Computed values

[r²SCAN] TaPd3 (P21/m), (001) surface, 9.0 Å film: WF = 4.80 eV
[HSE12] Sc3Pt2Ga3 (P-62m), (10-10) surface, 18.3 Å film: WF = 3.63 eV
[r²SCAN+rVV10] orthorhombic CoMo5Ta6 (Immm), (001) face, 13.5 Å slab: WF = 4.82 eV
[r²SCAN+D3(BJ)-ATM] monoclinic CuRh5 (C2/m), (010) face, 5.6 Å slab: WF = 4.97 eV
[HSE06] Fe2Ge, film, in (110) orientation,, ≈11-Å-thick layer: WF = 4.27 eV
[PBEsol] CoMoNi2, film, in (001) orientation,, film thickness ca. 8 Å, {0001} surface in the underlying hexagonal setting, Ir substitution at the outermost Co positions: WF = 5.33 eV
[HSE06] monoclinic Al3Si2Y2 (C2/m), (100) face, 9.9 Å slab: WF = 3.66 eV
[optB88-vdW] Pd2Au2AgCu2 (C2/m), (001) surface, 11.8 Å film: WF = 5.13 eV
[r²SCAN+SOC] tetragonal LaScZn2 (P4/mmm), (110) face, 7.3 Å slab: WF = 3.35 eV
[MS-B86bl] orthorhombic TiW3 (Immm), (010) face, 8.9 Å slab: WF = 4.63 eV
[HSE06] 1T-PdSe2 (P-3m1), (11-20) face, 9.4 Å slab: WF = 5.04 eV [experiment: PdSe2 (puckered pentagonal layered, Pbca): work function = 4.88 eV (film, 20 layers, Kelvin probe force microscopy)]
[r²SCAN] tetragonal Cu5Ni4 (I4/mmm), (101) face, 9.5 Å slab: WF = 4.54 eV
[r²SCAN] tetragonal Al2MgZn2 (I4/mmm), (100) face, 7.7 Å slab (remark: doubtful): WF = 4.13 eV
[HSE06] orthorhombic CsKO4Pt2 (Amm2), (010) face, 5.1 Å slab: WF = 3.21 eV
[HSE06] monoclinic Al2Ca3Ge4 (C2/m), (010) face, 6.1 Å slab: WF = 3.80 eV
[HSE06] Ru2SiW, film, in (110) orientation,, approximately 8 Å thick, indexed in the unit cell of the ordered structure: WF = 4.75 eV
[r²SCAN] Hf6Sb2As, (10-10) film, about 13 Å thick (on the ordered crystal's own axes): WF = 4.03 eV
[rVV10] monoclinic MoReS3Se (P2/m), 2D form, N = 3 layers (remark: doubtful): WF = 4.79 eV
[HSE06] tetragonal PdTa (P4/mmm), (110) face, 11.8 Å slab: WF = 4.18 eV
[vdW-DF3-opt1] SrPdAuAs2 (P4/nmm), (100) surface, 8.9 Å film: WF = 4.23 eV
[HSE06] AuInSc, film, in (11-20) orientation,, ~9 Å thick, outermost In replaced by Ga: WF = 4.15 eV
[vdW-DF2] hexagonal Cu4Sc3Si2 (P-62m), (10-10) face, 11.0 Å slab: WF = 3.88 eV
[LDA] hexagonal AuCu2Hf3Zn3 (P-62m), (10-10) face, 6.0 Å slab: WF = 4.10 eV
[LDA] hexagonal Ge2Hf (P6222), (0001) face, 7.0 Å slab: WF = 4.06 eV
[r²SCAN] tetragonal Te4V (P4/nbm), 2D form, N = 2 layers: WF = 5.05 eV
[HSE06] orthorhombic BHf2N (Cmcm), (001) face, 9.5 Å slab: WF = 3.57 eV
[BLYP] Ba2Ga3Si (P-6m2), (11-20) surface, 8.6 Å film: WF = 2.21 eV
[rev-vdW-DF2] trigonal HfSeTe (P-3m1), 2D form, N = 3 layers (remark: doubtful): WF = 4.92 eV
[HISS] GdTe3, Br substituting for Te (6-fold site) in a sheet, 1 in 24 (remark: doubtful): WF = 5.12 eV
[r²SCAN] GaY3Zn2, film, in (110) orientation,, ~8 Å thick, outermost Ga replaced by In: WF = 3.81 eV
[LDA] cubic CoGaRuZr (F-43m), (110) face, 10.8 Å slab: WF = 4.45 eV
[r²SCAN] orthorhombic InMg5 (Amm2), (100) face, 8.1 Å slab: WF = 3.49 eV